Computed values

| Crystal | Symmetry | System | Theory | Remark | Result | observed |
|---|---|---|---|---|---|---|
| VWMoSe6 | #156 | - | HSE06 | - | largest spin moment on one atom 1.279 μB | - |
| RaMnTeO6 | #149 | pressurized to 6 GPa | r²SCAN | - | largest spin moment on one atom 2.793 μB | - |
| MoBiF6 | #148 | - | r2SCAN50 | - | largest spin moment on one atom 2.663 μB; median energy of the optical transitions 14.80 eV | - |
| BaAl2Mn2O8 | #147 | - | SCAN | - | largest spin moment on one atom 2.530 μB | - |
| Na2MnSnSe4 | #82 | - | r²SCAN | - | largest spin moment on one atom 4.300 μB | - |
| MgBeMn2Te4 | #8 | uniaxially strained by +4.5% along [010] | r2SCAN50 | - | largest spin moment on one atom 4.663 μB | - |
| MnCl3 | #148 | - | rev-vdW-DF2 | - | largest spin moment on one atom 3.671 μB | - |
| Ni3Ag | Pm-3m | - | PBEsol | - | largest spin moment on one atom 0.508 μB; Poisson's ratio (Hill average) 0.316; longitudinal speed of sound in a polycrystal 5.459 km/s; transverse speed of sound in a polycrystal 2.831 km/s; elastic Debye temperature 412.9 K | - |
| CoPt3 | P4/nmm | on the lattice of CoMn3 | HSE06 | doubtful | largest spin moment on one atom 1.812 μB | unstrained CoPt3 (Pm-3m): ordered moment 1.64 μB (for Co, polarized neutron diffraction) |
| OsTlBr6 | #166 | uniaxially strained by +1.5% along [11-20] | r2SCANh | - | largest spin moment on one atom 2.100 μB | - |
| NpCl3 | P63/m | - | PBEsol+U | - | largest spin moment on one atom 4.037 μB | - |
| SrCrO2 | #123 | -1% isotropic strain within the (100) plane | r²SCAN | - | largest spin moment on one atom 3.352 μB; energy relative to the unstrained cell 2.510 meV/atom; mean in-plane stress, positive in tension -2.737 GPa | - |
| KMnOSe | #129 | - | HSE06 | not the ground state | largest spin moment on one atom 4.266 μB | - |
| LaCmBr3Cl3 | #174 | uniaxially strained by -3% along [11-20] | PBEsol | - | largest spin moment on one atom 6.729 μB; energy relative to the unstrained cell 2.917 meV/atom; uniaxial stress, positive in tension -1.093 GPa | - |
| SrCaNi4F12 | #12 | +1% isotropic strain within the (001) plane | r²SCAN | - | largest spin moment on one atom 1.757 μB; energy relative to the unstrained cell 0.570 meV/atom; mean in-plane stress, positive in tension 0.966 GPa | - |
| MgMnMo2O8 | P2 | +1% biaxial strain in the (010) plane | SCAN0 | - | largest spin moment on one atom 4.581 μB | - |
| Rb3ErV2O8 | #164 | cell parameters taken from K3ErV2O8 | mBEEF | - | largest spin moment on one atom 2.776 μB | - |
| NiNb2O6 | #136 | - | PBEsol | - | largest spin moment on one atom 1.527 μB | - |
| paramelaconite (Cu4O3) | - | -1.6% isotropic strain within the (110) plane | HSE06 | - | largest spin moment on one atom 0.724 μB | unstrained Cu4O3 (I41/amd): ordered moment 0.46 μB (single crystal, for Cu, single-crystal neutron diffraction) |
| CuMn2InTe4 | I-42m | - | r2SCAN+rVV10 | - | largest spin moment on one atom 4.338 μB | - |
| VZrS2Se2 | P-3m1 | at 3 GPa | revTPSS | - | largest spin moment on one atom 1.116 μB | - |
| Mg2MnBr6 | #148 | - | HLE17 | - | largest spin moment on one atom 4.595 μB | - |
| Ti2NbVO8 | #10 | +0.5% isotropic strain within the (001) plane | HSE06 | - | largest spin moment on one atom 1.816 μB | - |
| AgMnAuAsTe4 | #82 | - | HSE06 | - | largest spin moment on one atom 4.386 μB | - |